Simulation summary

| Formula | Symmetry | System | Functional | Remark | Theoretical band gap [eV] | observed |
|---|---|---|---|---|---|---|
| tetragonal Pt$_2$W | I4/mmm | on the lattice of TaPt2 | hybrid DFT (HSE06) | - | 0.00 | - |
| orthorhombic Zn$_2$OS | Pmmn | - | DFT (LDA) | - | 0.92 | ZnO0.5S0.5 (alloy): band gap 2.6 eV (films by pulsed laser deposition and ALD) |
| monoclinic Cs$_5$HBr$_4$ | C2/m | - | DFT-PBEsol | - | 3.09 | - |
| monoclinic La$_2$C$_2$SO | Cm | - | hybrid DFT (HSE06) | - | 3.27 | - |
| wurtzite ZnTe | P6$_3$mc | - | DFT (r2SCAN) | - | 1.83 | ZnTe (P63mc): band gap 2.3 eV (nanostructure, micro-photoluminescence of single nanowires at room temperature) |
| trigonal PtLiRbF$_6$ | P312 | - | DD-RSH-CAM | - | 9.98 | - |
| cubic GaCu$_2$Zr | Fm$\bar{3}$m | - | rev-vdW-DF2 | - | 0.00 | - |
| cubic MnBa$_2$TeO$_6$ | Fm$\bar{3}$m | -0.75% biaxial strain in the (001) plane | PBE0 | not the ground state | 2.95 | - |
| cubic MgNaAs | F$\bar{4}$3m | on the lattice of NaMgSb | hybrid DFT (HSE06) | - | 0.78 | - |
| rhombohedral Bi$_4$In$_4$HgSe | R3m | - | hybrid DFT (HSE06) | - | 0.00 | - |
| BaMgAl3 | I-4m2 | on the lattice of BaMgGa3 | WC | - | 0.00 | - |
| rhombohedral RhYH$_6$ | R$\bar{3}$m | - | hybrid DFT (HSE06) | - | 1.90 | - |
| trigonal Al$_4$N$_3$Sb | P3m1 | at 3 GPa | hybrid DFT (HSE06) | - | 0.00 | - |
| hexagonal BaO | P6$_3$/mmc | - | HISS+SOC | - | 4.05 | BaO (NaCl structure, Fm-3m): band gap 3.98 eV (2 K, direct, at X) |
| orthorhombic In$_3$Cd$_2$NaBa$_6$ | Immm | -1% biaxial strain in the (010) plane | hybrid DFT (HSE06) | - | 0.00 | - |
| trigonal GeSi$_{10}$C | P3m1 | +1.5% biaxial strain in the (11-20) plane, other dimensions held | DFT (r2SCAN) | - | 0.00 | - |
| Ba3Zr2PbO9 | P-3m1 | -2.25% biaxial strain in the (0001) plane, other dimensions held | B1WC | - | 4.78 | - |
| monoclinic CO$_2$ | C2 | -3% biaxial strain in the (001) plane | hybrid DFT (HSE06) | - | 10.11 | - |
| monoclinic Ru$_3$Ni | C2/m | - | hybrid DFT (HSE06) | - | 0.00 | - |
| orthorhombic NiAsSe | Pmn2$_1$ | - | DFT (LDA) | - | 0.00 | - |
| orthorhombic ordered Mo$_{0.5}$W$_{0.5}$Ge$_2$ | Cmmm | at 6 GPa | hybrid DFT (HSE06) | - | 0.00 | - |
| hexagonal CdAu$_5$ | P$\bar{6}$2m | - | hybrid DFT (HSE06) | - | 0.00 | - |
| trigonal Hf$_2$N | P$\bar{3}$m1 | - | WC | - | 0.00 | - |
| rhombohedral KScTe$_2$ | R3m | - | hybrid DFT (HSE06) | - | 1.78 | - |